Computed values

| Compound | Symmetry | System | Method | Remark | Highest phonon wavenumber at q = 0 (without LO–TO splitting) [cm^-1] | observed |
|---|---|---|---|---|---|---|
| orthorhombic Pb2MgSSe2 | Imm2 | +1.5% strain along [100], no Poisson relaxation | DFT (PBEsol) | without LO-TO splitting | 207 | - |
| cubic PdC2 | Pa-3 | - | DFT (PBEsol) | without LO-TO splitting | 1417 | - |
| tetragonal NbPdPt | I4mm | - | DFT (PBEsol) | doubtful: differences from other cells or methods may come from unequal k-meshes, smearings or other settings; without LO-TO splitting | 203 | - |
| monoclinic ZnMoO4 | P2/c | +3% [001] uniaxial strain | DFT (r2SCAN) | without LO-TO splitting | 877 | unstrained ZnMoO4 (P2/c): highest zone-centre phonon = 878 cm⁻¹ (powder, FT-Raman) |
| rhombohedral MoB3 | R-3m | - | HSE12s | without LO-TO splitting | 995 | - |
| trigonal WSiGe | P3212 | with the lattice vectors of TaSiGe | PET-OMat-S (machine-learned potential) | without LO-TO splitting | 331 | - |
| RuPb4P4 | P1 | - | DFT (PBEsol) | without LO-TO splitting | 353 | - |
| Ge5C | P21 | +4.5% uniaxial strain along [010], other dimensions held | DFT (r2SCAN) | without LO-TO splitting | 550 | - |
| tetragonal CdSiN2 | I-42d | (001)-plane biaxial strain: +1.2% | DFT (r2SCAN) | without LO-TO splitting | 915 | - |
| tetragonal Zr3HfZn4 | P4/mmm | - | DFT (PBEsol) | without LO-TO splitting | 196 | - |
| Mg3Au2Cu | Cmmm | - | PET-OMat-S (machine-learned potential) | without LO-TO splitting | 275 | - |
| PF3 | Ama2 | at 2 GPa | PBEsol+D3(BJ) | without LO-TO splitting | 791 | - |
| tetragonal NaHgPS4 | I-4 | - | DFT-LDA | without LO-TO splitting | 550 | - |
| tetragonal V2Ni4Al3Ga3 | I4/mmm | - | DFT (r2SCAN) | without LO-TO splitting | 343 | - |
| rhombohedral YScIn2N4 | R-3m | - | PET-OMat-S+D3(BJ) (machine-learned potential) | without LO-TO splitting | 580 | - |
| monoclinic MgCd2SeTe2 | Cm | under an applied pressure of 8 GPa | DFT (r2SCAN) | without LO-TO splitting | 351 | - |